DFT results

At the r2SCAN+U level, Li₄Ni₅O₁₀ (C2/m) shows a largest atomic moment of 1.66 μB, a magnetisation of 0.00 T and a lead of parallel spins over the best other order of -1 meV per magnetic atom.
According to DFT-r2SCAN, copper chromium disulfide (CuCrS₂) (R3̄m) has a largest atomic moment of 2.77 μB, a magnetisation of 0.00 T and a lead of parallel spins over the best other order of -2 meV per magnetic atom. Experimentally, CuCrS2 (R3m) has an ordered moment of 2.37 μB (for Cr, by neutron diffraction).
At the r2SCAN+U level, Na₅Mn₄O₁₀ (P1) shows a largest atomic moment of 3.31 μB, a magnetisation of 0.00 T and a lead of parallel spins over the best other order of -3 meV per magnetic atom.
According to r2SCAN+U, diiron trioxide (Fe₂O₃) (Pbca) has a largest atomic moment of 3.91 μB, a magnetisation of 0.00 T and a lead of parallel spins over the best other order of -233 meV per magnetic atom. Measurements on Fe2O3 (hematite, R-3c) find an ordered moment of 4.9 μB (for Fe, bulk). Measurements on Fe2O3 (γ (maghemite)) find a saturation magnetisation of 0.547 T.
At the DFT-r2SCAN level, ScTi₃S₆ (Cmc2₁) (remark: the magnetic order is undecided) shows a largest atomic moment of 0.62 μB, a magnetisation of 0.00 T and a lead of parallel spins over the best other order of -2 meV per magnetic atom.
At the DFT-r2SCAN level, Mg₃Co₅Ni₄B₆ (P2) (remark: the magnetic order is undecided) shows a largest atomic moment of 0.31 μB, a magnetisation of 0.00 T, a size of the spin polarisation at Fermi level of 0.0 % and a lead of parallel spins over the best other order of 0.0 meV per magnetic atom.
At the r2SCAN+U level, RbNiO2 (Ima2) shows a largest atomic moment of 1.79 μB, a magnetisation of 0.00 T and a lead of parallel spins over the best other order of -263 meV per magnetic atom.
At the DFT-PBE level, Mn₂FeBe₃ (R3̄m) shows a largest atomic moment of 2.28 μB, a magnetisation of 0.00 T, a size of the spin polarisation at Fermi level of 0.0 % and a lead of parallel spins over the best other order of -77 meV per magnetic atom.
According to DFT-r2SCAN, Zr2Mn3Fe (C2) has a largest atomic moment of 3.11 μB, a magnetisation of 0.00 T, a size of the spin polarisation at Fermi level of 0.0 % and a lead of parallel spins over the best other order of -27 meV per magnetic atom.
According to DFT-r2SCAN, SrEuPt₂ (Cmcm) has a largest atomic moment of 6.69 μB, a magnetisation of 0.00 T, a size of the spin polarisation at Fermi level of 0.0 % and a lead of parallel spins over the best other order of -2 meV per magnetic atom.
According to r2SCAN+U, Ca2FeO3 (P-3m1) (remark: the magnetic order is undecided) has a largest atomic moment of 3.55 μB, a magnetisation of 0.63 T and a lead of parallel spins over the best other order of 0.0 meV per magnetic atom.
According to DFT-PBE, half-Heusler URhSb has a largest atomic moment of 1.89 μB, a magnetisation of 0.33 T, a size of the spin polarisation at Fermi level of 100 % and a lead of parallel spins over the best other order of 36 meV per magnetic atom.
At the DFT-r2SCAN level, La2CrMoO6 (P21/c) shows a largest atomic moment of 2.28 μB, a magnetisation of 0.00 T and a lead of parallel spins over the best other order of -107 meV per magnetic atom.
According to DFT-r2SCAN, CeRhGe₂ (Cmcm) has a largest atomic moment of 0.92 μB, a magnetisation of 0.00 T, a size of the spin polarisation at Fermi level of 0.0 % and a lead of parallel spins over the best other order of -5 meV per magnetic atom.
According to DFT-r2SCAN, CaTcO4 (I41/a) has a largest atomic moment of 0.41 μB, a magnetisation of 0.00 T and a lead of parallel spins over the best other order of -12.3 meV per magnetic atom.
At the DFT-r2SCAN level, Rb₂NiP₂ (I4/mmm) shows a largest atomic moment of 0.25 μB, a magnetisation of 0.00 T and a lead of parallel spins over the best other order of -3 meV per magnetic atom.
According to DFT-r2SCAN, Rb₂OsO₄ (P6̄2m) has a largest atomic moment of 0.62 μB, a magnetisation of 0.00 T and a lead of parallel spins over the best other order of -189 meV per magnetic atom.
According to r2SCAN+U, TlFe₂F₇ (P2₁) has a largest atomic moment of 4.08 μB and a magnetisation of 0.00 T.
According to r2SCAN+rVV10, CuMnF₄ (C2/m) has a largest atomic moment of 4.06 μB, a magnetisation of 0.65 T and a lead of parallel spins over the best other order of 17 meV per magnetic atom.
According to r2SCAN+rVV10, MgNiP₂S₆ (C2/m) has a largest atomic moment of 1.41 μB, a magnetisation of 0.00 T and a lead of parallel spins over the best other order of -48 meV per magnetic atom.
At the DFT-PBE level, LaEuCoAl₆ (F4̄3m) shows a largest atomic moment of 6.64 μB, a magnetisation of 0.00 T, a size of the spin polarisation at Fermi level of 0.0 % and a lead of parallel spins over the best other order of -11 meV per magnetic atom.
According to DFT-r2SCAN, ScMnPd₂ (Fm3̄m) has a largest atomic moment of 4.24 μB, a magnetisation of 0.80 T, a size of the spin polarisation at Fermi level of 3 % and a lead of parallel spins over the best other order of 14 meV per magnetic atom.
At the DFT-PBE level, Pa₃UN₆ (P2/m) shows a largest atomic moment of 0.83 μB, a magnetisation of 0.00 T, a size of the spin polarisation at Fermi level of 0.0 % and a lead of parallel spins over the best other order of -18 meV per magnetic atom.
At the r2SCAN+rVV10 level, Ca₃MnO₄ (Cmc2₁) shows a largest atomic moment of 3.85 μB, a magnetisation of 0.00 T and a lead of parallel spins over the best other order of -100.7 meV per magnetic atom.
According to DFT-r2SCAN, copper(II) tetracyanonickelate (CuNi(CN)₄) (Cmmm) has a largest atomic moment of 0.70 μB, a magnetisation of 0.00 T and a lead of parallel spins over the best other order of -2 meV per magnetic atom.
At the r2SCAN+rVV10 level, NaEuCl₃ (R3c) shows a largest atomic moment of 6.87 μB, a magnetisation of 0.59 T and a lead of parallel spins over the best other order of 1 meV per magnetic atom.
At the DFT-r2SCAN level, CoCu₃In₂ (P6₃/mmc) shows a largest atomic moment of 1.80 μB, a magnetisation of 0.00 T, a size of the spin polarisation at Fermi level of 0.0 % and a lead of parallel spins over the best other order of -165 meV per magnetic atom.
At the PBE+U level, monoclinic Li₂MnO₃ (remark: the magnetic order is undecided) shows a largest atomic moment of 2.74 μB, a magnetisation of 0.68 T and a lead of parallel spins over the best other order of 0.0 meV per magnetic atom. Measurements on Li2MnO3 (C2/m) find an ordered moment of 2.29 μB (monoclinic layered honeycomb, single crystal, for Mn, 10 K, single-crystal neutron diffraction).
At the r2SCAN+U level, AgCo₂Cl₆ (P2₁/m) shows a largest atomic moment of 2.68 μB, a magnetisation of 0.00 T and a lead of parallel spins over the best other order of -2 meV per magnetic atom.
According to DFT-PBE, Mn₂FeGaC (P4/mmm) has a largest atomic moment of 1.28 μB, a magnetisation of 0.75 T, a size of the spin polarisation at Fermi level of 28 % and a lead of parallel spins over the best other order of 5 meV per magnetic atom.
At the r2SCAN+rVV10 level, CrSb₃ (Im3̄) shows a largest atomic moment of 2.97 μB, a magnetisation of 0.33 T, a size of the spin polarisation at Fermi level of 93 % and a lead of parallel spins over the best other order of 6 meV per magnetic atom.
According to DFT-r2SCAN, Gd3O4F (R-3m) has a largest atomic moment of 6.85 μB, a magnetisation of 0.00 T and a lead of parallel spins over the best other order of -3 meV per magnetic atom.